Calculated properties

crystal & space group & theory & result & measured \\
\hline
CuBi2KS4 & C2/m, no. 12 & r²SCAN+rVV10 & volume 24.6 Å³/atom & CuBi2KS4 (Cmc21): volume 24.71 Å³/atom (diffraction) \\
Sn4O9P2 & P2_1, no. 4 & r²SCAN+rVV10 & magnetic moment 0.00 μB/atom & - \\